SrIr₂B₂ in Fddd; PBEsol; calculated E_gap 0.00 eV
MgPb₃TeS₂Se in P1, at 0.5 GPa; SCAN0; calculated direct band gap 2.408 eV
BaMg₂Au₃ in P4/mmm; AM05 (remark: doubtful); average DOS within approximately ±0.2 eV of the Fermi level 0.418 states/eV per atom
C5H10N2O7P2 in P-1, at 6 GPa; TASK; calculated E_gap 5.58 eV
Mn₂FeCoC₄ in I-4; optB86b-vdW; average DOS within approximately ±0.2 eV of the Fermi level 0.434 states/eV per atom; spin polarization near the Fermi level -92.36 %; largest local spin magnetic moment μ_spin 0.711 μB
Co₄Pt₃Mn₂ in C2/m, -3.6% biaxial strain in the (001) plane; PET-OMat-S (machine-learned potential); total energy per atom referenced to zero strain 17.58 meV atom⁻¹; average in-plane stress (tensile positive) -6.752 GPa
RuCuP in F-43m; PET-OMat-S (machine-learned potential); lowest ω_opt(Γ) (< 0 if imaginary) 212.7 cm^-1
Cr₃IrN in Pm-3m; PBEsol; K0 326 GPa
MgPd₂Ag in F-43m; MACE-MPA-0 (machine-learned potential) (remark: without LO-TO splitting); highest-frequency Γ mode without LO–TO splitting 221 cm^-1
RuNi₂Al₃ in P-3m1, +1.5% biaxial strain in the (11-20) plane; r2SCAN; a-axis lattice constant 4.141 Å; unit-cell edge length c 5.127 Å; crystallographic density Dx 6.619 g cm⁻³; mean NN distance 2.494 Å; shortest bond length from Ni to its first coordination sphere 2.479 Å; maximum first-shell Ni–neighbour separation r_max 2.574 Å
CaF2-type NiSi₂; WC; atomic volume 13.2 Å³ per atom [expt.: volume 13.17 Å³/atom (diffraction)]
Y₃RuGa₃Ge₂ in P-62m; r2SCAN+SOC; E_f -0.83 eV per atom
VGa₂ in Fddd; rMS-RPBEl; calculated E_gap 0.00 eV
V2Co4PtGeSi4 in I4mm; PBEsol; E_f -0.49 eV per atom
α-Sb₂Te₃, +2.4% shear strain between [11-20] and [1-100]; M06-SX; calculated direct band gap 0.470 eV
ZnZrO₃ in Pnma; MACE-MPA-0 (machine-learned potential); lowest ω_opt(Γ) (< 0 if imaginary) -52.00 cm^-1
Mn3IrRhSe8 in Cm, at 2 GPa; PBEsol (remark: not the ground state); atomic volume 18.3 Å³ per atom
BaAl2HfO6 in R-3; PBEsol; calculated direct band gap 4.209 eV
CO₂ in Pnma; rev-vdW-DF2; CBM effective mass 0.79 m₀
NpPt in Cmcm, +1% biaxial strain in the (001) plane; PBEsol; atomic volume 21.4 Å³ per atom
GaAl₅SbAs₅ in Pmm2; PET-OMAD-S (machine-learned potential); E_f -0.36 eV per atom
Si₂C₃ in Imma, on the lattice of Ge2C3; r2SCAN+D3(BJ); mean NN distance 1.687 Å; average distance from the Si site to its first coordination shell 1.955 Å
Ta₂VMo₅ in I4/mmm; r2SCAN; atomic volume 15.8 Å³ per atom
Sr₂RuBiO₆ in Fm-3m; PBEsol+DMFT; largest lasting magnetic moment of any d shell in the paramagnetic regime 2.494 μB; largest instantaneous d-electron local moment 2.791 μB
CoAl₆Ge₂ in P-6; MACE-MPA-0 (machine-learned potential); lowest ω_opt(Γ) (< 0 if imaginary) -75.92 cm^-1
FeMn₂PtNi₄ in Pmmm; BLYP (remark: not the ground state; doubtful: it includes the strain energy of another functional's geometry); E_f -0.12 eV per atom
WMnFeAl in F-43m; PBEsol; average DOS within approximately ±0.2 eV of the Fermi level 0.250 states/eV per atom; average Fermi velocity 2.211 10⁵ m/s; GH 150.7 GPa; Hill-averaged Young's modulus 380.2 GPa; stiffness matrix element C11 463.1 GPa; stiffness matrix element C12 167.1 GPa
PtNi₁₅ in P-6m2; r2SCAN; atomic volume 10.9 Å³ per atom
beta-acetonitrile (C₂H₃N) in Cmc2₁; rVV10; CBM effective mass 1.19 m₀
MgSn₅Se₆ in C2/m; MACE-MPA-0 (machine-learned potential) (remark: without LO-TO splitting); highest-frequency Γ mode without LO–TO splitting 166 cm^-1
VSiC₂ in P3m1, +1% uniaxial strain along [11-20], other dimensions held; r2SCAN; mean NN distance 1.905 Å; shortest bond length from V to its first coordination sphere 1.910 Å; maximum first-shell V–neighbour separation r_max 2.042 Å
InS in I4/mmm, at 0.5 GPa; OFR2; calculated E_gap 0.21 eV [expt.: InS (β, orthorhombic, Pnnm) at ambient pressure: band gap 2.07 eV (indirect)]